Formula  Symmetry  Functional  Magnetic moment [Bohr magnetons per atom]  experiment
Y₂O₃  R3̄c, no. 167  DFT-r2SCAN  0.00  -
Na2Li5Cu2Cl11  P-1  DFT-r2SCAN  0.00  -
MnZrP  P6̄2m, no. 189  DFT-PBE  0.11  MnZrP (Pnma): net moment = 0.633 μB/atom (at 50 K, by magnetometry, on a single crystal)
Nb₃LaO₆  R32, no. 155  DFT-r2SCAN  0.00  -
Ra₂KIO₆  R3̄, no. 148  DFT-r2SCAN  0.00  -
Ni₃LiSiB  P6/mmm, no. 191  DFT-r2SCAN  0.00  -
RhNaGeO₄  P2₁/m, no. 11  DFT-r2SCAN  0.00  -
USrRa₄O₈  C2, no. 5  DFT-r2SCAN  0.00  -
V₃Li₅O₈  C2, no. 5  DFT-r2SCAN  0.00  -
ReUC₂  Pnma, no. 62  DFT-r2SCAN  0.28  -
SnAg₂As₂O₆  P3̄m1, no. 164  DFT-r2SCAN  0.00  -
Cs2LiGaF6  P-3m1  DFT-PBE  0.00  -
SrGeN₂  I4̄2d, no. 122  DFT-HSE06  0.00  -
Y₄SrBa₂O₉  R3c, no. 161  DFT-r2SCAN  0.00  -
Be₃CuS₄  I4̄2m, no. 121  r2SCAN+rVV10  0.00  -
InPt₂Hf₂Sb  I4̄2d, no. 122  DFT-PBE  0.00  -